Simulation summary

When rock-salt AgBr (Fm-3m) (-1% biaxial strain in the (111) plane) is calculated with AM05, the atomic volume is 23.4 Å^3/atom. Experiment gives unstrained AgBr (Fm-3m) a volume of 24.07 Å³/atom (diffraction). When CuAl2-type RhZr2 (-0.75% biaxial strain in the (001) plane) is calculated with r²SCAN, the a is 6.444 angstrom, the unit cell dimension c is 5.700 angstrom, the ρ is 8.008 g cm⁻³, the mean NN distance is 2.790 angstrom, the shortest Rh–X distance (X in the first shell) is 2.790 angstrom and the distance from rhodium to the furthest atom in its first coordination sphere is 2.850 angstrom. Experimentally, unstrained RhZr2 (I4/mcm) has a = 6.496, c = 5.605 Å.